Computed values

the free ion's multiplets predicts that PrSeS (P21/c, #14) has a theoretical free-ion effective moment per f ion at 300 K of 3.6 Bohr magnetons.
r2SCAN meta-GGA predicts that ZnAu2Mn (Fm-3m, #225) has a heat of formation of -0.28 eV per atom.
r2SCAN meta-GGA predicts that CsTlF3 (Fm-3m) has a shear modulus of 12 GPa and a Young's modulus of 33 GPa.
r2SCAN+U+rVV10 gives Ti4Cd9LiCl26 (R3, #146) (remark: the magnetic order is undecided) a net spin moment of 0.11 μB/atom.
r2SCAN meta-GGA gives GaCo2Nb3 (Fd-3m, #227) a density ρ of 8.65 g/cc, an energy above the convex hull of competing phases of 118 meV atom⁻¹, an E_coh of 5.41 eV per atom and a D(E_F) of 0.79 per eV per atom.
DFT (PBE) gives SrP (P-62m, #189) a net spin moment of 0.00 μB/atom.
r2SCANh gives Be2ZnN2 (P42/nmc, #137) a mean atomic volume of 8.3 A^3/atom.
r2SCAN+rVV10 gives GeSbI2 (P-3m1, #164) a heat of formation of -0.21 eV per atom.
r2SCAN meta-GGA gives Ir4CeLa (R-3m, #166) a heat of formation of -0.79 eV per atom.
r2SCAN meta-GGA gives CrMoP2 (P63/mmc, #194) a shear modulus of 106 GPa and a Young's modulus of 253 GPa.
r2SCAN meta-GGA gives Hf12SeS2 (R-3, #148) a density ρ of 11.99 g/cc, an E_coh of 6.20 eV per atom and a D(E_F) of 0.571 per eV per atom.
r2SCAN meta-GGA predicts that Al5PdLu3 (P-62m, #189) has a mean atomic volume of 19.4 A^3/atom.
r2SCAN meta-GGA gives potassium dithioferrate (C2/c, #15) a density ρ of 2.64 g/cc, an energy above the convex hull of competing phases of -62 meV atom⁻¹ and an E_coh of 3.90 eV per atom. In experiments on it, the density is 2.563 g/cm³.
r2SCAN+rVV10 gives BiBaF6 (P-1, #2) a mean atomic volume of 14.6 A^3/atom.
r2SCAN meta-GGA predicts that gallium vanadate (Imma, #74) has a heat of formation of -2.30 eV per atom.
HSE06 hybrid DFT gives costibite (cobalt antimony sulfide) a calculated E_g^dir of 1.11 eV. As measured, CoSbS (Pbca) has a band gap of 0.62 eV (single crystal, 10 K, absorption edge in optical conductivity).
r2SCANh predicts that HfSnO4 (P2/c) has a calculated E_g^dir of 5.19 eV, a density ρ of 8.33 g/cc and an energy above the convex hull of competing phases of 30 meV atom⁻¹.
PBEsol+U+V (U and V by linear response) predicts that MnNaAs (P4/nmm, #129) (element: Mn) has a PBEsol+U+V band gap of 1.14 eV.
r2SCAN+D4 predicts that P5Cl3O9 (R3, #146) has a mean atomic volume of 19.5 A^3/atom.
DFT (PBE) gives rubidium hexafluorotantalate (F-43m, #216) a net spin moment of 0.00 μB/atom.
DFT (PBEsol) predicts that Co2V3N (P4132, #213) has a net spin moment of 0.36 μB/atom.
r2SCAN+U predicts that Ni2NaO4 (R-3m, #166) has a density ρ of 4.43 g/cc and an energy above the convex hull of competing phases of 13 meV atom⁻¹.
HSE06 hybrid DFT predicts that Cu2LiNa3S3 (P4/nmm, #129) has a calculated bandgap energy of 1.89 eV.
r2SCAN+rVV10 gives cristobalite-like boron phosphate a heat of formation of -2.52 eV per atom.
HSE06 hybrid DFT gives ZnLu4Sr2O9 (C2/m, #12) a calculated bandgap energy of 5.03 eV.
r2SCAN meta-GGA predicts that LiB6C (C2/m, #12) has a mean atomic volume of 7.2 A^3/atom.
r2SCAN meta-GGA gives MnMgLi2N2 (P4/nmm, #129) a largest local moment of 3.45 Bohr magnetons, a magnetization of 0.00 T and a min(E_non-FM) − E_FM of -991 meV per magnetic atom.
r2SCAN+rVV10 predicts that M'-type lutetium tantalate has a mean atomic volume of 11.7 A^3/atom. Experimentally, LuTaO4 (P2/c) has a volume of 11.92 Å³/atom (diffraction).
HSEsol gives BiLi2Na (Fm-3m, #225) a calculated E_g^dir of 1.19 eV, a density ρ of 4.99 g/cc and an energy above the convex hull of competing phases of -15 meV atom⁻¹.
r2SCAN+rVV10 predicts that Cu2ZnSiSe4 (I-42m) has a density ρ of 5.34 g/cc, an energy above the convex hull of competing phases of 6 meV atom⁻¹ and an E_coh of 3.67 eV per atom. As measured, Cu2ZnSiSe4 (orthorhombic, Pmn21) has a density of 5.22 g/cm³.
r2SCAN meta-GGA gives Cu3Rb2S3 (P4/nmm, #129) (nonmagnetic calculation) a density ρ of 4.48 g/cc, an E_coh of 3.45 eV per atom and a D(E_F) of 0.564 per eV per atom.
r2SCAN meta-GGA predicts that LiOH·H2O (Amm2, #38) has a calculated bandgap energy of 4.30 eV.